Computed values

Formula; Space group; Case; Functional; Remark; Result; experiment
Al3GaN4; Pm-3m; -; HSE06 hybrid DFT; -; "calculated maximum bandgap in the neighbourhood of the Fermi energy 3.304 eV; calculated occupied-unoccupied gap 3.304 eV"; Al0.75Ga0.25N (alloy, wurtzite, P63mc): band gap = 5.25 eV (film, 300 K, deep-UV photoluminescence)
magnesium alanate; P-3m1, No. 164; nanosheet, 2L; PBE+D3(BJ); -; cleaving energy 0.4 J/m^2; -
BiSb3Se4Te2; Pm; sheet, 1 layer; PBE+D3(BJ); doubtful; hole effective mass mh* harmonically averaged over directions 0.637 m0; -
KMnS2; C2/c; -; DFT-LDA; -; net magnetic moment μ 0.5 μB/atom; -